Computed values

According to PBE, Mn6AlSi [Pm-3] (remark: doubtful) has a total magnetic moment per atom of 0.36 μB/atom.
According to PBE, Al3PAs2 [P3m1] (+1% biaxial strain in the (11-20) plane) has an a-axis lattice constant of 4.024 Å, a cell parameter along the c axis of 19.79 Å, a ρ_calc of 3.159 g cm⁻³, a nearest-neighbor distance averaged over all atoms of 2.440 Å, a min. P–1NN distance of 2.403 Å and a largest P–ligand distance in the first coordination shell of 2.445 Å.
At the PBEsol level, HfNb2CN2 [C2] shows an atomic volume of 11.0 Å3/atom.
According to mBJ, alpha-BiB3O6 [C2] ((100)-plane biaxial strain: +2.25%, cell clamped out of plane) has a CBM effective mass of 1.28 m_0.
At the PBE0@PBE level, monoclinic ordered Sn1.5Ge0.5SiN4 [Pm] ((010) biaxial strain, ε = -0.8%) shows a computed minimum vertical band gap of 3.308 eV.
According to LDA, an isolated sheet of Al4N3Cl3 has a CBM effective mass of 0.50 m_0.
According to MACE-MPA-0 (machine-learned potential), trigonal Mg6S2Se3Te [P3m1] has a bulk elastic modulus of 47 GPa.
At the mBJ level, monoclinic ordered Ta0.75Nb0.25N [C2] (+3.38% shear, axes [010] and [100]) shows a harmonic mean of the directional hole effective masses of 0.222 m_0.
At the PBEsol level, Cs2Ag2TiTe4 [P42/mcm] shows a ρ_calc of 5.601 g cm⁻³, a nearest-neighbor distance averaged over all atoms of 2.930 Å, an a-axis lattice constant of 6.413 Å, a cell parameter along the c axis of 14.99 Å and an average Te-site bond length (3 nearest neighbors) of 2.718 Å.
According to PBEsol, GaB4N3P2 [R3m] (+2% biaxial strain in the (0001) plane) has an a-axis lattice constant of 3.020 Å, a cell parameter along the c axis of 36.53 Å, a ρ_calc of 3.745 g cm⁻³, a nearest-neighbor distance averaged over all atoms of 1.678 Å, a min. Ga–1NN distance of 1.900 Å and a largest Ga–ligand distance in the first coordination shell of 1.900 Å.
At the PBEsol level, ZrTaSi4 [F222] shows a density of electronic states g(E) within roughly 0.2 eV on either side of the Fermi level of 0.218 states/eV per atom.
At the HSE06@PBE level, trigonal ordered Si0.5Ge0.5 [P3m1] shows a computed minimum vertical band gap of 1.100 eV.
At the PBEsol level, AuAgIn [R3m] shows a density of electronic states g(E) within roughly 0.2 eV on either side of the Fermi level of 0.321 states/eV per atom.
At the MACE-MPA-0 (machine-learned potential) level, In4PAs2Sb [Pmm2] shows a Debye temperature from elastic constants of 211.0 K.
According to PBEsol, zinc-blende SiC ((001) biaxial strain, ε = -0.5%) has an atomic volume of 10.3 Å3/atom. When unstrained SiC (F-43m) is measured, the volume is 10.35 Å³/atom (diffraction).
At the PBE level, B2 NiAl [Pm-3m] shows an atomic volume of 12.1 Å3/atom. Measurements on it find a volume of 11.96 Å³/atom (diffraction).